Simulation summary

[PET-MAD-S 1.6 (machine-learned potential)] Zr2Si [Pnma], +2.4% biaxial strain in the (001) plane: V/N = 20 A^3/atom; vs expt.: unstrained Zr2Si (I4/mcm): volume 19.39 Å³/atom (diffraction)
[GGA-PBEsol] alpha-CrO4Sr2: V/N = 13 A^3/atom; vs expt.: CrO4Sr2 (Pna21): volume 14.80 Å³/atom (diffraction)
[r²SCAN] As2Ba3Si2 [Immm]: V/N = 30 A^3/atom
[Stillinger-Weber (force field)] CdS2Se3Zn4 [Imm2]: V/N = 23 A^3/atom
[GAM] Al2FeOZr4 [P-3m1]: V/N = 17 A^3/atom
[r2SCAN+D3(BJ)] rhombohedral S [R-3], +2.25% biaxial strain in the (0001) plane: V/N = 24 A^3/atom; vs expt.: unstrained S (R-3): volume 23.56 Å³/atom (183 K, diffraction)
[mBEEF] AuMgY2 [Fm-3m], -2% biaxial strain in the (111) plane: V/N = 24 A^3/atom
[r²SCAN] Mo2Ti2V [R-3m], at 2 GPa: V/N = 15 A^3/atom